## Cu2Li2MoO4 (space group C2/m)
DFT (PBEsol) results
avg. NN distance at the Cu site (5 neighbors): 2.190 Å

## orthorhombic Hf3B4 (space group Immm, orthorhombic)
HSE06 hybrid DFT results
electronic density of states near the Fermi level (within about 0.2 eV): 0.205 states/eV per atom

## cubic ZrRuFeSn (space group F-43m, cubic), on the lattice of ZrRuFeGe
r2SCAN meta-GGA results
bulk modulus B: 300 GPa

## monoclinic Rb2Ag2HfTe4 (space group C2/m, monoclinic), -1% biaxial strain in the (001) plane
ωB97X results
computed lowest direct bandgap: 4.809 eV

## Sc2PdCu (space group P4/mmm)
r2SCAN meta-GGA results
cell parameter a: 3.269 Å
lattice parameter c: 6.552 Å
density: 6.162 g/cm^3
mean nearest-neighbour distance: 2.827 Å

## tetragonal TiNiFe2Ir2Al2 (space group P-4m2, tetragonal)
mBEEF results
remark: not the ground state
magnetization M: 0.58 Bohr magnetons per atom

## Sn2Cd3S3Se2 (space group Imm2)
MACE-MPA-0 (machine-learned potential) results
minimum optical phonon frequency ω_min at the Γ point (imaginary modes negative): -39.08 cm^-1

## tetragonal Cs4CrS4 (space group I-42m, tetragonal)
DFT (PBEsol) results
remark: doubtful
effective mass of electrons: 2.25 m_e

## tetragonal Au4CuBi4 (space group I-42m, tetragonal)
v2-sregTM results
electronic density of states near the Fermi level (within about 0.2 eV): 0.468 states/eV per atom

## orthorhombic ordered Zr0.5Ti2.5S4 (space group Cmmm, orthorhombic), -3% uniaxial strain along [001]
GFN1-xTB (tight binding) results
electronic density of states near the Fermi level (within about 0.4 eV): 2.894 states/eV per atom

## trigonal Sr2YO3 (space group P-3m1, trigonal), P3m1 order with 17% unlike pairs
SevenNet-l3i5 (machine-learned potential) results
average volume per atom: 16.5 Å^3/atom

## rhombohedral Li4NCl (space group R-3m, rhombohedral), +3% biaxial strain in the (10-10) plane
WC results
average volume per atom: 13.3 Å^3/atom

## orthorhombic MnCr6Al6 (space group Immm, orthorhombic)
WC results
remark: doubtful
near-EF spin polarization: 8.99 %

## rhombohedral Sc2Rh4ZnAl (space group R-3m, rhombohedral)
HSE06 hybrid DFT results
E_form: -1.19 eV per atom

## monoclinic Co2PdNi6 (space group C2/m, monoclinic)
DFT (PBEsol) results
E_form: 0.02 eV per atom

## In3Ga3Se4Te2, two-dimensional structure
DFT (PBEsol) results
remark: doubtful
CBM depth below vacuum: 4.15 eV

## trigonal MoPtSe2Te2 (space group P-3m1, trigonal)
rVV10 results
average volume per atom: 24.5 Å^3/atom

## cubic ordered Sr0.75Ca0.25O (space group Pm-3m, cubic)
HSE06 hybrid DFT results
average volume per atom: 16.5 Å^3/atom

## c-boron nitride
HSE06 hybrid DFT results
computed lowest direct bandgap: 10.65 eV
median ħω of optical transitions: 14.39 eV
experiment: BN (hexagonal (layered), P63/mmc): smallest direct gap 6.42 eV (film, 300 K, photocurrent excitation spectroscopy)

## rhombohedral V2Ru3Ir3 (space group R-3m, rhombohedral), +3.6% shear strain between [0001] and [11-20]
HSE06 hybrid DFT results
remark: doubtful: the k-mesh, or the interpolation on it, may be too coarse
electronic density of states near the Fermi level (within about 0.2 eV): 0.617 states/eV per atom

## orthorhombic LiMgFeO3 (space group Imm2, orthorhombic)
DFT-LDA results
maximum site-projected spin moment: 3.692 Bohr magnetons

## monoclinic ordered SrZnIn0.5Ga2.5 (space group C2, monoclinic)
GAM results
E_form: -0.14 eV per atom

## cubic calcium peroxide (space group Fm-3m, cubic)
HSE12 results
remark: doubtful: a missing or small moment may come from starting with too little spin, or none
electronic density of states near the Fermi level (within about 0.2 eV): 1.529 states/eV per atom
avg. Fermi velocity vF: 3.020 10⁵ m/s

## BaYSe2H (space group P4/mmm), on the lattice of BaYSe2F
GLLB-SC results
computed electronic band gap: 3.33 eV

## monoclinic Na2Li2TiS2O2 (space group C2/m, monoclinic), at 12 GPa
HSE06 hybrid DFT results
absorption edge at α = 10 μm⁻¹: 2.497 eV
reflectivity at 589 nm: 22.78 %
589 nm refractive index: 2.804
extinction coefficient k at 589 nm: 0.232
193 nm refractive index: 1.914
extinction coefficient k at 193 nm: 1.004

## orthorhombic LuCu2Si (space group Cmcm, orthorhombic), +1% biaxial strain in the (100) plane
r2SCAN meta-GGA results
distance from Lu to its farthest first-shell neighbor: 3.138 Å
lattice strain perpendicular to the (100) planes: -0.810 %

## Mg2ZrTaN4 (space group Imma), Imma order with 46% unlike pairs
r²SCAN+SOC results
remark: doubtful: it includes the strain energy of another functional's geometry
configurational energy (P2/m ordering taken as zero): -5.673 meV per atom

## V5Se2 (space group I4/mmm), +1.5% shear strain between [100] and [001]
HSE06+D3(BJ) results
computed electronic band gap: 0.00 eV

## tetragonal ordered Ba2.5Sr0.5LaIn4 (space group I4/mmm, tetragonal), +2% biaxial strain in the (100) plane
SG4 results
electronic density of states near the Fermi level (within about 0.4 eV): 0.754 states/eV per atom

## triclinic Ag2ZnSiSSe3 (space group P1, triclinic)
PET-OMAD-S (machine-learned potential) results
energy difference ΔE with respect to the Cm arrangement having 67% dissimilar-atom pairs: -29.74 meV per atom

## trigonal TiMoS2Te2 (space group P3m1, trigonal), on the lattice of ZrMoS2Te2
HSE06+D3(BJ) results
remark: doubtful
computed lowest direct bandgap: 1.358 eV

## monoclinic CaCd5Se6 (space group C2/m, monoclinic)
r2SCAN meta-GGA results
remark: doubtful
hole effective mass (harmonic mean over directions): 0.451 m_e